## Fr3NiO2(O2)2 (P-1)
r²SCAN+U results
atomic volume: 24.7 Å³ per atom

## AuC2KN2 (R-3, no. 148)
r²SCAN results
atomic volume: 22.3 Å³ per atom
expt.: volume 22.41 Å³/atom (diffraction)

## In2SiTe5 (Imm2, no. 44)
r²SCAN results
atomic volume: 35.5 Å³ per atom

## AlO6PSn2 (P-31c, no. 163)
r²SCAN results
atomic volume: 14.2 Å³ per atom

## RbAl2AsO6 (P-31m)
r²SCAN+rVV10 results
atomic volume: 14.0 Å³ per atom

## N2O5S3 (Cm, no. 8)
r²SCAN+D4 results
atomic volume: 16.4 Å³ per atom

## Cs2HgFe(CN)6 (Fm-3m)
r²SCAN+rVV10 results
atomic volume: 19.5 Å³ per atom

## RbCrCl3 (C2/c)
r²SCAN results
atomic volume: 26.9 Å³ per atom

## BaZr(BO3)2 (barium zirconium borate) (R-3, no. 148)
r²SCAN results
atomic volume: 13.2 Å³ per atom
expt.: BaZr(BO3)2 (R3c): volume 13.07 Å³/atom (diffraction)

## CuF4 (Cmce, no. 64)
r²SCAN results
atomic volume: 11.8 Å³ per atom

## NiSiYb2 (R3m, no. 160)
PBE results
atomic volume: 24.7 Å³ per atom

## NbNiPt (Imm2, no. 44)
r²SCAN results
atomic volume: 14.4 Å³ per atom

## La2Na2Se5Sn (C2/m, no. 12)
r²SCAN+rVV10 results
atomic volume: 27.9 Å³ per atom

## Yb5Pb3 (P63/mcm)
r²SCAN results
atomic volume: 31.2 Å³ per atom
expt.: volume 32.61 Å³/atom (diffraction)

## MgSe3Si (I-42d, no. 122)
r²SCAN+rVV10 results
atomic volume: 25.9 Å³ per atom

## Ba2CrO6W (I4/mmm, no. 139)
r²SCAN results
atomic volume: 13.7 Å³ per atom